Crystal & Symmetry & Case & expt. & Theory & Remark & Result \\
\hline
trigonal AlGa$_4$InN$_6$ & P3m1, no. 156 & - & - & GFN1-xTB (tight binding) & - & bulk modulus 95 GPa \\
wurtzite boron monoarsenide & - & (0001) biaxial strain, ε = +2.4% & - & DFT-PBEsol & - & min. optical phonon freq. at Γ (imag. as negative) 128.7 cm⁻¹; ⟨ε$_∞$⟩ 9.883 \\
NiSi2 & Fm-3m & - & - & PET-MAD-S 1.6 (machine-learned potential) & - & min. optical phonon freq. at Γ (imag. as negative) 324.5 cm⁻¹ \\
monoclinic Pb$_4$SSe$_2$Te & Pm, no. 6 & - & - & rev-vdW-DF2 & - & volume per atom 30.4 Å³/atom \\
orthorhombic WTiSi$_4$ & Amm2, no. 38 & - & - & PET-MAD-S 1.6 (machine-learned potential) & - & min. optical phonon freq. at Γ (imag. as negative) 140.4 cm⁻¹ \\
GaAlS3 & Cc & -0.75% biaxial strain in the (001) plane & - & DFT-PBE & - & hole eff. mass (directional harmonic avg.) 1.399 m₀ \\
orthorhombic GeSi$_2$C$_2$Sn & Imm2, no. 44 & - & - & DFT-PBEsol & - & volume per atom 14.7 Å³/atom \\
trigonal Ag$_2$WZrS$_4$ & P3m1, no. 156 & P = 1.5 GPa & - & PET-OMat-S+D3(BJ) (machine-learned potential) & - & volume per atom 18.0 Å³/atom \\
SnPbNF & - & nanosheet, +2.4% in-plane biaxial strain & - & WC & doubtful: it relaxed to a cell whose proportions differ from the given one's by over 8% & work function 4.78 eV \\
orthorhombic PbMg & Pmma, no. 51 & - & - & DFT-PBEsol & doubtful & density of states within about 0.2 eV of the Fermi energy 0.395 states/eV per atom \\
orthorhombic Sn$_2$Ag$_3$Au$_3$ & Amm2, no. 38 & - & - & DFT-PBE & - & unit-cell parameter a 5.089 angstrom; cell parameter along the b axis 5.984 angstrom; cell parameter along the c axis 10.28 angstrom; mass density 12.21 g/cm^3; avg. NN distance r$_{NN}$ 2.927 angstrom; shortest Au–neighbor distance in the first coordination shell 2.908 angstrom \\
trigonal Ge$_3$SSe$_2$ & P-3m1, no. 164 & - & - & DFT (LDA) & - & modulus of rigidity (Hill average) 54.67 GPa; isotropic Young's modulus in the Voigt–Reuss–Hill (VRH) scheme 130.7 GPa; elastic modulus C$_{11}$ 140.1 GPa; elastic modulus C$_{12}$ 28.19 GPa; elastic modulus C$_{13}$ 46.73 GPa; elastic modulus C$_{33}$ 119.9 GPa \\
ZrTaGe2 & Pmm2 & - & - & DFT-PBEsol & - & unit-cell parameter a 3.055 angstrom; cell parameter along the b axis 4.318 angstrom; cell parameter along the c axis 5.358 angstrom; mass density 9.807 g/cm^3; avg. NN distance r$_{NN}$ 2.775 angstrom; shortest Zr–neighbor distance in the first coordination shell 2.823 angstrom \\
monoclinic Ti$_8$CN$_3$ & P2/m, no. 10 & +1.5% strain applied along the [010] axis & - & GFN1-xTB (tight binding) & doubtful: it relaxed to a cell whose proportions differ from the given one's by over 8% & total energy per atom referenced to zero strain 1.964 meV atom⁻¹; axial stress under uniaxial loading (tensile positive) 3.253 GPa \\
rock-salt tantalum(IV) carbide & Fm-3m, no. 225 & - & volume = 11.04 Å³/atom (diffraction) & PET-OMat-S (machine-learned potential) & - & volume per atom 11.2 Å³/atom \\
SnSi2Ge3 & P3m1 & +0.5% uniaxial strain along [0001] & - & GFN1-xTB (tight binding) & - & total energy per atom referenced to zero strain 0.208 meV atom⁻¹; axial stress under uniaxial loading (tensile positive) 0.540 GPa \\
monoclinic NiTi$_7$Si$_8$ & Cm, no. 8 & (001) biaxial strain, ε = -3% & - & DFT-PBE & - & longest Si–X distance (X = first-shell neighbor) 3.172 angstrom; ε$_⊥$ (normal to the (001) plane) 3.857 % \\
gallium mononitride & - & (0001) biaxial strain, ε = -2% & unstrained GaN (P63mc): band gap = 3.5 eV (bulk) & AM05 & - & calculated E$_{gap}$ 1.98 eV \\
tetragonal SnBaO$_2$S & P4/mmm, no. 123 & - & - & DFT-PBEsol & - & ΔH$_f$ -1.69 eV per atom \\
rhombohedral ordered Sn$_{0.5}$Ge$_{0.25}$Si$_{0.25}$ & R3m, no. 160 & under biaxial strain of +3.6% in the (0001) plane, other dimensions fixed & - & PBE0 & - & calculated direct band gap 0.744 eV \\
CaC2-type barium dicarbide & - & - & - & DFT-PBEsol & - & calculated E$_{gap}$ 1.36 eV \\
trigonal In$_3$Au$_2$Ag & P3m1, no. 156 & - & - & RPBE & doubtful: it includes the strain energy of another functional's geometry & ΔH$_f$ 0.04 eV per atom \\
tetragonal In$_3$AsSb$_2$ & I-4m2, no. 119 & under biaxial strain of +1.5% in the (100) plane, other dimensions fixed & - & DFT-PBEsol & - & total energy per atom referenced to zero strain 4.730 meV atom⁻¹; mean biaxial stress (tension positive) 1.528 GPa \\
rhombohedral ordered Ge$_{0.125}$Si$_{0.875}$ & R3, no. 146 & - & - & GFN1-xTB (tight binding) & - & density of states within about 0.2 eV of the Fermi energy 0.115 states/eV per atom \\
cubic YHF & F-43m, no. 216 & - & - & DFT (LDA) & doubtful; without LO-TO splitting & maximum zone-center phonon frequency (no LO-TO splitting) 988 cm⁻¹ \\
hexagonal Mo$_2$TiN$_3$ & P-6m2, no. 187 & - & - & MACE-MPA-0 (machine-learned potential) & - & elastic modulus C$_{44}$ 156.2 GPa; Poisson's ratio (Hill) 0.293; longitudinal wave velocity of the polycrystalline aggregate 8.723 km s⁻¹; polycrystalline transverse sound velocity 4.720 km s⁻¹; elastic Debye temperature θ$_D$ 729.3 K \\
orthorhombic AuIn$_2$Sb$_3$ & Imm2, no. 44 & - & - & PET-OMat-S (machine-learned potential) & - & volume per atom 34.3 Å³/atom \\
tetragonal Ga$_2$Ru$_2$Th & I4/mmm, no. 139 & - & - & AM05 & - & ΔH$_f$ -0.47 eV per atom \\
hexagonal Ir$_3$LaGeSi & P6/mmm, no. 191 & (0001) biaxial strain, ε = -3% & - & DFT-PBEsol & - & calculated E$_{gap}$ 0.00 eV \\
monoclinic disilver carbonate & - & (100) biaxial strain, ε = +4.5% & unstrained Ag2CO3 (monoclinic, P21/m): band gap = 2.5 eV & DFT-r2SCAN & - & calculated E$_{gap}$ 0.70 eV \\
monoclinic Rh$_5$Y$_6$Gd$_2$C$_{12}$ & C2/m, no. 12 & - & - & PBE+U & - & highest spin magnetic moment among all atomic sites 6.880 μB \\
trigonal Hg$_3$CdS$_2$Se$_2$ & P3m1, no. 156 & P = 8 GPa & - & SevenNet-l3i5+D3(BJ) (machine-learned potential) & - & volume per atom 24.5 Å³/atom \\